Crystal & Space group & Case & experiment & Functional & Remark & Result \\
\hline
Ge$_2$In$_4$La$_3$ & C2/m, monoclinic & - & - & r²SCAN+SOC & - & density of states within about 0.2 eV of the Fermi level 0.357 states/eV per atom \\
chalcopyrite Sb$_2$SnZn & - & +2.4% uniaxial strain along [110] & unstrained Sb2SnZn (I-42d): band gap = 0.4 eV & r2SCAN & doubtful: the gap is so narrow that the bands may be crossed or inverted & calculated band gap 0.09 eV \\